Calculated properties

compound & space group & system & method & remark & result & observed \\
\hline
TlSeO2F & P21/m & - & HSE & - & calculated band gap 4.5 eV & - \\
monoclinic Br$_{6}$Cs$_{2}$I$_{3}$Rb & C2/m & - & PBEsol+D3(BJ) & doubtful: it includes the strain energy of another functional's geometry & formation energy -1.6 eV per atom & - \\
Sc4Ga2Ge3O15 & Cc & - & r²SCANh & doubtful: it includes the strain energy of another functional's geometry & energy of mixing from Sc2GeO5 and Ga2GeO5 in the C2/c structure 15.68 meV/atom & - \\
triclinic C$_{4}$HgMnN$_{4}$S$_{4}$ & P1 & neutral N monovacancy (V$_{\mathrm{N}}$), calculated in a cell of 28 atoms & r²SCAN & - & net spin moment of the cell 7 μB; largest spin moment on one atom 4.119 μB & - \\
Li2MgSnSe4 & Pc & - & SevenNet-0 (machine-learned potential) & - & shear modulus (Hill average) 10.37 GPa; Young's modulus (Hill average) 27.51 GPa; highest zone-centre vibration of the computed cell 297.1 cm⁻¹; Poisson's ratio (Hill average) 0.327; longitudinal speed of sound in a polycrystal 3.299 km/s; transverse speed of sound in a polycrystal 1.672 km/s & - \\
rhombohedral CoCuSn$_{4}$(11$\bar{2}$0) & R$\bar{3}$m & t$_{film}$ = 6.6 Å & SOGGA & doubtful: it includes the strain energy of another functional's geometry & surface energy 0.9 J/m² & - \\
monoclinic Ga$_{3}$PdSn(010) & P2$_{1}$/m & t$_{film}$ = 5.8 Å & GGA-PBEsol & doubtful & density of states within about 0.2 eV of the Fermi level 0.382 states/eV per atom & - \\
CuAu-type IrNb & - & Na replacing Ir (Na$_{\mathrm{Ir}}$), site fraction 1/16 & HSE & - & substitution energy 3.6 eV & - \\
monoclinic NbS$_{8}$Se$_{2}$W$_{4}$ & Cm & neutral W monovacancy (V$_{\mathrm{W}}$) (next to 4 S and 2 Se), calculated in a cell of 30 atoms & rVV10 & - & density of states within about 0.4 eV of the Fermi level 0.390 states/eV per atom & - \\
Se$_{2}$Te$_{2}$TiZr & - & freestanding sheet & GGA-PBEsol & - & work function 5.0 eV & - \\
tetragonal Ag$_{2}$CdGeS$_{4}$ & I$\bar{4}$2m & - & HSE & - & volume 23 Å³ per atom & - \\
SrCaAuAg & - & (110) film, about 8 Å thick & PBEsol+D3(BJ) & - & density of states within about 0.2 eV of the Fermi level 0.658 states/eV per atom & - \\
tetragonal H$_{2}$Sr$_{2}$Te & I4/mmm & - & N12-SX & - & calculated widest gap near the Fermi level 2.272 eV; calculated gap between filled and empty levels 2.272 eV & - \\
tetragonal Co$_{2}$RuTa & I4/mmm & neutral Ru monovacancy (V$_{\mathrm{Ru}}$), 32-atom simulation cell, with respect to the elemental phases & BEEF-vdW & doubtful: it includes the strain energy of another functional's geometry & formation energy 1.9 eV & - \\
Cd$_{4}$AlGa$_{3}$Bi$_{4}$Te$_{4}$ & R3m & - & r²SCAN & - & volume 34 Å³ per atom & - \\
Sr7Bi3O2 & I4/mmm & - & GGA-PBEsol & - & density of states within about 0.4 eV of the Fermi level 0.442 states/eV per atom & - \\
monoclinic AsNbSe$_{5}$ & P2$_{1}$/m & freestanding sheet, number of layers: 1 & r²SCAN+D3(BJ) & - & cleavage energy 0.5 J/m² & - \\
hexagonal CTiZr$_{2}$ & P$\bar{6}$m2 & N replacing C (N$_{\mathrm{C}}$), site fraction 1/8 & HSE & doubtful: it includes the strain energy of another functional's geometry & substitution energy -1.8 eV & - \\
orthorhombic Al$_{3}$Hf$_{4}$ & Cmmm & neutral C interstitial (C$_{\mathrm{i}}$), calculated in a cell of 28 atoms & rev-vdW-DF2 & - & density of states within about 0.4 eV of the Fermi level 0.537 states/eV per atom & - \\
tetragonal AgCa$_{2}$InSe$_{4}$ & I$\bar{4}$2m & - & PET-MAD-S 1.6 (machine-learned potential) & - & volume 32 Å³ per atom & - \\
trigonal CMo$_{2}$NTa$_{2}$(11$\bar{2}$0) & P$\bar{3}$m1 & t$_{film}$ = 9.3 Å & HSE03+SOC & doubtful: it includes the strain energy of another functional's geometry & surface energy 2.9 J/m² & - \\
triclinic CuO$_{4}$Sr & P$\bar{1}$ & - & GGA-PBEsol & doubtful & electron effective mass 1.33 electron masses & - \\
trigonal AsIn$_{4}$N$_{3}$(11$\bar{2}$0) & P3m1 & t$_{film}$ = 7.3 Å & GGA-PBEsol & - & surface energy 0.7 J/m² & - \\
trigonal AsCNTi$_{3}$ & P$\bar{3}$m1 & neutral Ti monovacancy (V$_{\mathrm{Ti}}$) (next to 3 C), calculated in a cell of 48 atoms & BEEF-vdW & - & density of states within about 0.4 eV of the Fermi level 0.408 states/eV per atom & - \\
tetragonal NO$_{2}$SrTa & I4cm & C replacing N (C$_{\mathrm{N}}$), site fraction 1/8 & HSE & doubtful & calculated widest gap near the Fermi level 1.243 eV & undoped NO2SrTa (tetragonal perovskite, I4/mcm): band gap = 2.1 eV (powder, diffuse reflectance) \\
orthorhombic Cr$_{2}$Fe$_{6}$Mn$_{3}$Mo & Immm & - & PET-OMat-S (machine-learned potential) & - & shear modulus (Hill average) 71.84 GPa; Young's modulus (Hill average) 187.4 GPa; highest zone-centre vibration of the computed cell 296.7 cm⁻¹; energy of mixing from Fe2CrMn and Fe2MoMn in the Fm-3m structure 10.89 meV/atom; Poisson's ratio (Hill average) 0.304; longitudinal speed of sound in a polycrystal 5.553 km/s & - \\
triclinic As$_{6}$GaIn$_{6}$N & P1 & neutral antisite As on the In sublattice (As$_{\mathrm{In}}$) (site 3 of 6), calculated in a cell of 42 atoms & LDA & - & calculated gap between filled and empty levels 0.000 eV & - \\
hexagonal ScS (scandium monosulfide) & P6$_{3}$/mmc & (11$\bar{2}$0) slab, t$_{film}$ = 3.6 Å & BEEF-vdW & - & work function 4.0 eV & - \\
orthorhombic Al$_{8}$FeRh$_{2}$(001) & Immm & t$_{film}$ = 10.7 Å & r²SCAN & not the ground state & spin polarisation near the Fermi level -3.83 %; largest spin moment on one atom 1.714 μB & - \\
tetragonal Cd$_{2}$SeTe & I$\bar{4}$2d & - & r²SCAN & - & volume 32 Å³ per atom & - \\
orthorhombic Mg$_{2}$Rh & Cmcm & - & PET-OMAD-S (machine-learned potential) & - & lowest optical phonon at the zone centre (negative if imaginary) 67.47 cm⁻¹ & - \\
Ta5Si3 & Fmmm & Cr substituting for Si (9-fold site), 1 in 12 & HSE & - & substitution energy 4.1 eV & - \\